According to r2SCAN+rVV10, BaPt(CN)4 [P4/mmm] has a computed lowest direct bandgap of 2.59 eV.
At the r2SCAN+D4 level, AgNO<sub>3</sub>·H<sub>2</sub>O [C2, #5] shows a calculated density of 3.47 g/cm³.
According to PBEsol, ZrNiAl [P-62m] has a computed energy band gap of 0.0 eV.
According to r²SCAN, InSbO3 [R3m] has a computed energy band gap of 3.4 eV.
According to r2SCAN+rVV10, BiF<sub>3</sub> [P-3m1, #164] has a ΔH<sub>f</sub> of -2.6 eV/atom. Measurements on BiF3 (cubic, Fm-3m) find a formation enthalpy of -904 kJ/mol.
According to r²SCAN, ScRh<sub>3</sub>C [Pm-3m, #221] has an atomic volume of 13 Å^3/atom.
According to HSE06, LuSiB<sub>3</sub>O<sub>8</sub> [P2<sub>1</sub>/c, #14] has a computed lowest direct bandgap of 7.63 eV.
At the r²SCAN level, CsIClF [P4mm, #99] shows a ΔH<sub>f</sub> of -1.6 eV/atom.
At the r²SCAN level, LiIn<sub>2</sub>Se<sub>3</sub>I [Cm, #8] shows an ε<sub>∞</sub> of 5.48.
According to r²SCAN, Li<sub>2</sub>CN<sub>2</sub> [R-3m, #166] has a total magnetic moment per atom of 0.0 μB/atom.
At the PET-OMat, anharmonic (SCPH), at 300 K (on a structure that the potential relaxed and DFT didn't) level, Pb<sub>2</sub>AcF<sub>7</sub> [I4/mmm, #139] (temperature: 300) shows a mean atomic volume at room temperature by SCPH with a machine-learned force field (MLFF) of 16.71 Å^3/atom.
At the PBE+MBD-FI level, TlF [P4/nmm, #129] (scheme: MBD-FI, parts: layers) shows an equilibrium volume V<sub>0</sub> calculated with PBE+MBD-FI of 21.51 Å^3/atom and an exfoliation energy E<sub>exf</sub> calculated with PBE+MBD-FI of 12.9 meV/Å². Measurements on it find a volume of 21.91 Å³/atom (diffraction).